Calculations on cubic TiTe₂ (titanium ditelluride) (Fd3̄m, no. 227) with rSCAN yield a density of states within about 0.4 eV of the Fermi level of 0.451 states/eV per atom.
Calculations on trigonal C4 Mo2 Si1 Zr1 (P3m1, no. 156) (-1% equibiaxial strain in (101̄0)) with PET-OMat-S (machine-learned potential) yield a volume of 13 Å³/atom.
With vdW-DF3-opt1, we obtain for zinc blende ZnS (F4̄3m, no. 216) (ε_[001] = +2%, uniaxial) a volume of 19 Å³/atom. When unstrained ZnS (F-43m) is measured, the volume is 20.51 Å³/atom (diffraction).
Calculations on KNa2Au3SbAs (R3m) with PET-OMAD-S (machine-learned potential) yield a formation energy of -0.4 eV/atom.
Calculations on monoclinic Al2 As1 P1 (P2₁/m, no. 11) with GW (G0W0 from PBEsol) yield a theoretical smallest direct gap of 0.874 eV.
With LDA, we obtain for TaMo3N4 (P-3m1) a volume of 10 Å³/atom.
Calculations on tetragonal Mg1 Sc2 Si2 (P4/mbm, no. 127) with PBEsol (remark: doubtful) yield a density of states within about 0.2 eV of the Fermi level of 0.384 states/eV per atom.
Calculations on monoclinic La1 Te4 Tl2 Y1 (P2/m, no. 10) with r²SCAN+SOC yield a mean electron effective mass of 0.65 m_e.
With r2SCAN, we obtain for tetragonal Al1 Au1 Ta1 (I4mm, no. 107) a resistivity times mean free path, ρλ (in the basal plane) of 10.71 10⁻¹⁶ Ω m² and a resistivity times mean free path, ρλ (along c) of 22.93 10⁻¹⁶ Ω m².
With HSE06, we obtain for cubic In1 Nb1 Ni2 (Fm3̄m, no. 225) a density of states within about 0.2 eV of the Fermi level of 0.376 states/eV per atom and a mean Fermi velocity of 5.038 10⁵ m/s.
Calculations on triclinic K1 O4 Se1 (P1̄, no. 2) with OFR2 yield a formation energy of -1.0 eV/atom.
With r2SCAN, we obtain for brookite titanium dioxide (applied [100]–[001] shear of +6.75%) an energy relative to the unstrained cell of 16.60 meV/atom and a shear stress of 7.317 GPa.
Calculations on monoclinic BiSBr (bismuth sulfobromide) (P2₁/m, no. 11) (-0.8% equibiaxial strain in (100)) with HSE06+D3 yield a longest distance from S to its first shell of neighbours of 2.720 Å and a strain normal to the (100) plane of 1.150 %.
With PET-OMAD-S (machine-learned potential), we obtain for monoclinic Ge3 Si2 Sn1 (Cm, no. 8) (+2% equibiaxial strain in (001)) a lowest optical phonon at the zone centre (negative if imaginary) of 65.97 cm⁻¹.
Calculations on hexagonal C1 Hf1 Se1 Zr1 (P6̄m2, no. 187) with HSE06 yield a volume of 16 Å³/atom.
With HSE06, we obtain for rhombohedral Co1 Ir1 Si4 (R3̄m, no. 166) a formation energy of -0.4 eV/atom.